According to r2SCAN+rVV10, Tl2CO3 (C2/m, #12) has a net spin moment of 0.0 μ_B/atom.

According to r2SCAN+rVV10, Bi2ThO4F2 (I4/mmm, #139) has a crystallographic density Dx of 9.49 g/cc and a cohesion energy of 5.44 eV/atom.

According to r2SCAN+rVV10, Sr2MnO4 (I4/mmm) has a ΔEf of -2.9 eV/atom.

At the r2SCAN meta-GGA level, MnH2 (P41212) shows a largest altermagnetic band splitting of 0.08 eV, an average AM spin splitting of 0.008 eV and an energy by which the lowest altermagnetic ordering is favored over its best non-AM competitor of 29.7 meV per magnetic atom.

At the GGA-PBE level, FeHfTaO6 (P42nm) shows a mean atomic volume of 12 Å^3/atom.

According to PBEsol+DMFT at 600 K, paramagnetic, NaMn2O4 (C2/m, #12) (double counting: following, kelvin: 600) has a DMFT spectral gap in the paramagnetic state of 1.6 eV, a maximum persistent local magnetic moment along one axis in the paramagnetic state (DMFT) of 4.8 μ_B and a largest equal-time local moment ⟨m_z²⟩^(1/2) from dynamical mean-field theory (DMFT) of 4.79 μ_B.

At the HSE06 hybrid DFT level, Cs2AgBiI6 (I4/m, #87) shows a computed band-gap energy of 1.7 eV.

According to r2SCAN meta-GGA, Mn7Rh3 (Cmmm) has a crystallographic density Dx of 8.23 g/cc, an energy relative to competing phases of -3 meV atom⁻¹, a cohesion energy of 4.26 eV/atom and a DOS at the Fermi level of 0.36 per eV per atom.

According to r2SCAN meta-GGA, PbRuO3 (Imma, #74) has a largest atomic magnetic moment of 1.09 μ_B, a magnetization of 0.37 T, an abs(P(EF)) of 83 % and a magnetic energy difference ΔE = E_other − EFM (lowest-energy other order) of 30 meV per magnetic atom.

At the GGA-PBE level, YUAs2 (R-3m, #166) shows a mean atomic volume of 24 Å^3/atom.

Measurements on Mn4Ir7Ge6 (Im-3m) find an ordered moment of 4.11 μB (for Mn, 10 K, neutron powder diffraction). According to r2SCAN meta-GGA, Mn4Ir7Ge6 (Im-3m, #229) (remark: the magnetic order is undecided) has a largest atomic magnetic moment of 4.19 μ_B, a magnetization of 0.83 T, an abs(P(EF)) of 34 % and a magnetic energy difference ΔE = E_other − EFM (lowest-energy other order) of 1 meV per magnetic atom.

At the r2SCAN+D4 level, AuTe2I (Pmma, #51) shows a ΔEf of -0.1 eV/atom.